Calculated properties

Hf6PtSe2 in P-62m, (10-10) surface, 19.2 Å film; r2SCAN+SOC (remark: doubtful: it includes the strain energy of another functional's geometry); surface energy 1.21 J/m2
Li10N3Br in P-6m2, neutral Li vacancy (12-fold site), 28-atom cell, from the pure elements; PBEsol; formation energy 2.79 eV
triclinic In2PSb in P-1, Ge_P (6-fold site), 1 in 9; LDA; density of states within about 0.4 eV of the Fermi level 0.340 states/eV per atom
tolbachite (CuCl2) in C2/m; rev-vdW-DF2; volume 21.4 Å³/atom; vs experiment: volume = 21.92 Å³/atom (diffraction)
trigonal W3VS4Se4 in P3m1, neutral Vac_Se (site 3 of 4), 36-atom cell, from the pure elements; r2SCAN (remark: doubtful: it includes the strain energy of another functional's geometry); formation energy 2.65 eV
tetragonal Mn2FeInN in P4/mmm, neutral V_Fe, 30-atom cell; PBEsol (remark: doubtful: it relaxed to a cell whose proportions differ from the given one's by over 8%); density of states within about 0.4 eV of the Fermi level 0.885 states/eV per atom; spin polarisation near the Fermi level -10.45 %; net spin moment of the cell 17.26 μB; largest spin moment on one atom 1.628 μB
monoclinic RhPO5 in C2/c, neutral P_i, 28-atom cell; HSE06; density of states within about 0.4 eV of the Fermi level 0.002 states/eV per atom; net spin moment of the cell 1 μB; largest spin moment on one atom 0.656 μB
orthorhombic Ba2Pt3 (110) in Cmce, 7.3 Å film; PBEsol; density of states within about 0.2 eV of the Fermi level 0.491 states/eV per atom
tetradymite-type Sb2SeTe2, Al_Sb, 7.14% Al; HSE06; computed widest gap near the Fermi level 0.767 eV; computed gap between filled and empty levels 0.767 eV; vs experiment: undoped Sb2SeTe2 (R-3m): band gap = 0.34 eV (296 K, optical transmission)
tetragonal Zr2MoRh in P4/mmm, neutral V_Mo, 32-atom cell; HISS; density of states within about 0.4 eV of the Fermi level 0.665 states/eV per atom
monoclinic Ag3O4 (010) in P21/c, 13.8 Å film; r2SCAN; work function 6.21 eV
cubic W3Ge in Pm-3n, neutral V_Ge, 32-atom cell; rev-vdW-DF2; density of states within about 0.4 eV of the Fermi level 0.442 states/eV per atom
tetragonal BeHgZn2Te4 in I-4; r2SCAN; lattice constant a 6.104 Å; lattice constant c 12.22 Å
trigonal SrRu2O6 in P-31m; r2SCAN; lattice constant a 5.257 Å; lattice constant c 5.114 Å; vs experiment: a = 5.204, c = 5.234 Å (295 K, X-ray powder diffraction)
monoclinic KMnF4 in P21/c; BEEF-vdW; computed band gap 1.41 eV
tetragonal Cd2TaPd9 in P4/mmm; r2SCAN; lattice constant a 3.950 Å; lattice constant c 12.06 Å; density 12.03 g/cm³; mean distance to the nearest neighbour 2.763 Å; mean distance from Cd to its 12 nearest neighbours 2.840 Å